γ''-FeN: theory against experiment

Lattice constant a. Calculations give 4.208 Å with DFT (r2SCAN), 4.187 Å with DFT (PBEsol), 4.234 Å with DFT (PBE) and 4.14 Å with DFT (LDA). Experiment gives 4.33 Å (γ″, zincblende) and 4.307 Å (zincblende).

Volume. Calculations give 9.429 Å³/atom with PET-OMat-S (machine-learned potential), 9.263 Å³/atom with vdW-DF3-opt2, 9.314 Å³/atom with TM, 9.187 Å³/atom with PET-MAD-S 1.6 (machine-learned potential), 9.687 Å³/atom with MACE-MPA-0 (machine-learned potential), 9.097 Å³/atom with DFT (PBEsol), 9.143 Å³/atom with WC, 9.477 Å³/atom with DFT (PBE), 9.462 Å³/atom with SevenNet-0 (machine-learned potential), 9.314 Å³/atom with DFT (r2SCAN), 9.482 Å³/atom with optB88-vdW and 8.893 Å³/atom with DFT (LDA). Experiment gives 9.99 Å³/atom (diffraction).